Computed values

A two-dimensional structure of Hf₂TiSe₆ in P3̄1m (1 layer) was studied in HSE06+D3, where its theoretical smallest valence-to-conduction band gap at the same k-point equals 1.448 eV. Experiment gives bulk Sc2S3 (Fddd) a band gap of 2.8 eV. Within HISS, the (101̄0) facet of discandium trisulfide in R3̄c (7.4 Å film) is found to have a theoretical smallest valence-to-conduction band gap at the same k-point of 3.156 eV. Within HSE06, the (11-20) surface of Cs3F2Cl in P-3m1 (11.0 Å film) is found to have a theoretical smallest valence-to-conduction band gap at the same k-point of 5.133 eV. Zn₂WO₄ in C2/c was studied in HSE06, where its theoretical smallest valence-to-conduction band gap at the same k-point equals 2.109 eV. The (112̄0) facet of Ga₄AlPSb₄ in R3m (4.2 Å film) was studied in HSE06, where its theoretical smallest valence-to-conduction band gap at the same k-point equals 2.068 eV. Within PBEsol, the (100) facet of BeCd₃Te₄ in I4̄2m (6.3 Å film) is found to have a theoretical smallest valence-to-conduction band gap at the same k-point of 0.684 eV. A slab model of the (112̄0) surface of lead monotelluride (about 11 Å thick, with Hg for the outermost Pb) was studied in HSE06, where its theoretical smallest valence-to-conduction band gap at the same k-point equals 1.138 eV. The (001) facet of strontium tellurate in C2/c (6.2 Å film) was studied in HSE03, where its theoretical smallest valence-to-conduction band gap at the same k-point equals 2.584 eV. Within HSE12s, the (010) surface of ScBi3O6 in P21/c (6.2 Å film) is found to have a theoretical smallest valence-to-conduction band gap at the same k-point of 3.545 eV. Within HSE12, a two-dimensional structure of SnTeS₄ in C2/m (3 layers) is found to have a theoretical smallest valence-to-conduction band gap at the same k-point of 1.724 eV. Within HISS, the (101̄0) facet of β-strontium carbodiimide (6.8 Å film) is found to have a theoretical smallest valence-to-conduction band gap at the same k-point of 3.289 eV. The (112̄0) facet of SrGeTeO₆ in P312 (5.1 Å film) was studied in HSE06, where its theoretical smallest valence-to-conduction band gap at the same k-point equals 3.898 eV. The (110) facet of PbClBr in Pnma (5.9 Å film) was studied in SOGGA, where its theoretical smallest valence-to-conduction band gap at the same k-point equals 3.394 eV. The (100) facet of AgCuHgSiS₄ in I4̄ (5.5 Å film) was studied in HSEsol, where its theoretical smallest valence-to-conduction band gap at the same k-point equals 2.180 eV. Within r2SCAN, the (112̄0) facet of CdAlSbS in R3m (4.3 Å film) is found to have a theoretical smallest valence-to-conduction band gap at the same k-point of 2.635 eV. The (112̄0) facet of FrLuSe₂ in R3̄m (6.2 Å film) was studied in HSE12s, where its theoretical smallest valence-to-conduction band gap at the same k-point equals 2.250 eV. Pb₃Sn₂SeTe₄ in Imm2 was studied in HISS, where its theoretical smallest valence-to-conduction band gap at the same k-point equals 0.670 eV. The (010) facet of Cu₂HfS₃ in P2₁/m (5.5 Å film) was studied in HISS, where its theoretical smallest valence-to-conduction band gap at the same k-point equals 1.456 eV. A two-dimensional structure of sodium tin tribromide in Cmc2₁ (1 layer) was studied in HISS, where its theoretical smallest valence-to-conduction band gap at the same k-point equals 3.549 eV and its hole eff. mass (directional harmonic avg.) equals 0.943 m₀. The (11-20) surface of SrCaNI in R-3m (7.7 Å film) was studied in PBEsol, where its theoretical smallest valence-to-conduction band gap at the same k-point equals 1.240 eV. The (100) facet of In₂GaAlTe₄ in C2 (17.6 Å film) was studied in r2SCAN, where its theoretical smallest valence-to-conduction band gap at the same k-point equals 1.105 eV. A sheet of Pt3SeS5 in Cm (2 layers) was studied in r2SCAN+D3(BJ), where its theoretical smallest valence-to-conduction band gap at the same k-point equals 1.198 eV. Zn₂CdTe₃ in Cmc2₁ was studied in optB86b-vdW, where its theoretical smallest valence-to-conduction band gap at the same k-point equals 0.894 eV. Within MS-PBEl, the (112̄0) facet of SrHOBr in P6₃mc (6.2 Å film) is found to have a theoretical smallest valence-to-conduction band gap at the same k-point of 4.572 eV. The (110) facet of ordered Ga₀.₅Al₀.₅Sb in I4̄2d (4.3 Å film) was studied in HSE06, where its theoretical smallest valence-to-conduction band gap at the same k-point equals 1.976 eV. Within HSE06, the (010) surface of HgZnS2 in Cm (3.9 Å film) is found to have a theoretical smallest valence-to-conduction band gap at the same k-point of 2.777 eV. In experiments on HgBr2 (Cmc21), the band gap is 3.3 eV. mercury dibromide in P3̄m1 was studied in mBEEF, where its theoretical smallest valence-to-conduction band gap at the same k-point equals 2.266 eV. Within r2SCAN, the (110) surface of Cd2SSe in I-42d (6.3 Å film) is found to have a theoretical smallest valence-to-conduction band gap at the same k-point of 2.012 eV. The (100) surface of InGa4Sb5 in I-4 (4.9 Å film) was studied in HISS+SOC, where its theoretical smallest valence-to-conduction band gap at the same k-point equals 0.877 eV. Within PBEsol, the (100) facet of NaBeP in P4/nmm (7.5 Å film) is found to have a theoretical smallest valence-to-conduction band gap at the same k-point of 1.190 eV. The (100) facet of SrTe₂ in I4/mcm (6.9 Å film) was studied in mBEEF, where its theoretical smallest valence-to-conduction band gap at the same k-point equals 1.774 eV. Within HSEsol, the (100) surface of Mg2ZnO3 in Cmc21 (4.9 Å film) is found to have a theoretical smallest valence-to-conduction band gap at the same k-point of 3.793 eV.